First-principles data

MnAu2 in I4/mmm | LDA (VWN) | density of states within about 0.4 eV of the Fermi energy 0.365 states/eV per atom | degree of spin polarisation around EF -11.09 % | maximum site-projected spin moment 3.837 μB [measured: ordered moment 3.6 μB (powder, for Mn, 0 K, neutron diffraction)]
C14 Be2Mo in P63/mmc | optPBE-vdW | density of states within about 0.4 eV of the Fermi energy 0.307 states/eV per atom
In4SiGeS2Te4 in Amm2, at p = 0.5 GPa | PBEsol | density of states within about 0.4 eV of the Fermi energy 0.394 states/eV per atom
Hf4NbMoC6 in C2/m | WC | density of states within about 0.4 eV of the Fermi energy 0.269 states/eV per atom
Y3InO in Pm-3m | r2SCAN | density of states within about 0.4 eV of the Fermi energy 0.623 states/eV per atom
AlCd in P-6m2, superlattice, 3/3 stacking | HSE12s (remark: doubtful: differences from other cells or methods may come from unequal k-meshes, smearings or other settings) | density of states within about 0.4 eV of the Fermi energy 0.312 states/eV per atom
RhPdZnIn in Cmm2 | PBEsol | density of states within about 0.4 eV of the Fermi energy 0.316 states/eV per atom | highest Γ-point phonon frequency of the simulation cell 215.9 cm^-1
Ti2WMoS2Se6 in Pmm2, +1% biaxial strain parallel to (010) | v2-sregTM | density of states within about 0.4 eV of the Fermi energy 0.543 states/eV per atom
Sn5SiP6 in Cm | rVV10 | density of states within about 0.4 eV of the Fermi energy 0.126 states/eV per atom | Hill-averaged shear modulus GH 20.74 GPa | VRH Young's modulus 52.20 GPa | highest Γ-point phonon frequency of the simulation cell 400.8 cm^-1 | energy relative to the composition-weighted average of SnP and SiP in their R3m forms 20.60 meV per atom | Poisson's ratio (Hill) 0.259
MnWV4 in I-4m2 | PBEsol+SOC | density of states within about 0.4 eV of the Fermi energy 0.939 states/eV per atom | maximum site-projected spin moment 2.631 μB | largest absolute orbital contribution to an atom's magnetic moment 0.038 μB
Ge5C in P21, uniaxial strain ε = +1.5% along [010] | HSE06 | density of states within about 0.4 eV of the Fermi energy 0.115 states/eV per atom | σ (uniaxial, tension positive) 1.031 GPa
Ti3Pb in Cmcm | PBEsol | density of states within about 0.4 eV of the Fermi energy 1.231 states/eV per atom | Hill-averaged shear modulus GH 33.19 GPa | VRH Young's modulus 91.02 GPa | highest Γ-point phonon frequency of the simulation cell 269.7 cm^-1 | Poisson's ratio (Hill) 0.371 | longitudinal acoustic velocity (polycrystalline average) 4.465 km s⁻¹
TaW2N3 in R32 | HSE06 | density of states within about 0.4 eV of the Fermi energy 0.379 states/eV per atom
Ga4Al3N4As3 in R3m | TASK | density of states within about 0.4 eV of the Fermi energy 0.050 states/eV per atom
HfAuAgZn in Imm2 | r²SCAN+D3(BJ)-ATM | density of states within about 0.4 eV of the Fermi energy 0.362 states/eV per atom
CaHfBi2 in C2/m | r2SCAN | density of states within about 0.4 eV of the Fermi energy 0.221 states/eV per atom | highest Γ-point phonon frequency of the simulation cell 177.0 cm^-1
Zr8AgAuIn2 in C2/m | MN15-L | density of states within about 0.4 eV of the Fermi energy 0.901 states/eV per atom
Zr4Nb3VW4 in P2/m | r²SCAN+SOC | density of states within about 0.4 eV of the Fermi energy 1.055 states/eV per atom
Ti4Ta4Se3S in I4mm | HSE06+D3(BJ) | density of states within about 0.4 eV of the Fermi energy 0.383 states/eV per atom
Rh10NiPt in I4/mmm | rVV10 | density of states within about 0.4 eV of the Fermi energy 1.488 states/eV per atom | degree of spin polarisation around EF -1.45 % | maximum site-projected spin moment 0.447 μB
Cd3HgSb4As3P in R3m | SOGGA | density of states within about 0.4 eV of the Fermi energy 0.376 states/eV per atom | energy relative to the composition-weighted average of Cd3HgSb4As4 and Cd3HgSb4P4 in their R3m forms 3.151 meV per atom
Mg2InBi in P4/mmm | PBEsol | density of states within about 0.4 eV of the Fermi energy 0.373 states/eV per atom
LuMnNiGe2 in I-4m2 | HSE06 | density of states within about 0.4 eV of the Fermi energy 0.230 states/eV per atom | degree of spin polarisation around EF -2.70 % | maximum site-projected spin moment 4.021 μB
InGa2N2Sb in Imm2 | r2SCAN | density of states within about 0.4 eV of the Fermi energy 0.176 states/eV per atom | highest Γ-point phonon frequency of the simulation cell 713.4 cm^-1